formula & space group & system & observed & functional & volume [Å³/atom] \\
\hline
WNbGe2Si2 & Cm & - & - & SevenNet-0 (machine-learned potential) & 15.2 \\
MgLaRh$_4$ & F-43m & - & - & PET-OMAD-S (machine-learned potential) & 17.2 \\
Sc$_3$Pt$_2$Al & Immm & -2% isotropic strain within the (001) plane & - & HSE06 & 18.5 \\
Ag$_5$Sn & P-62m & +1% isotropic strain within the (0001) plane & - & PBEsol & 17.8 \\
Cs3Rb3Cl2Br4 & C2 & - & - & optB88-vdW & 42.3 \\
cassiterite (SnO$_2$) & - & - & volume = 11.92 Å³/atom (diffraction) & PET-OMAD-S (machine-learned potential) & 12.2 \\
AuGeAs2 & C2/m & +1.5% biaxial strain in the (010) plane & - & r²SCAN & 20.6 \\
NaNbF$_6$ & Fm-3m & - & - & N12 & 18.2 \\
ordered Mg$_{0.5}$Hg$_{0.5}$Te$_{0.75}$Se$_{0.25}$ & Cm & - & - & r²SCAN & 32.7 \\
Co$_2$Ge$_2$Si & P-3m1 & - & - & PBEsol & 12.8 \\
VGa & Cmcm & -1.5% isotropic strain within the (001) plane & - & HSE06 & 13.7 \\
TaRh$_7$ & Fm-3m & - & - & PBEsol & 13.9 \\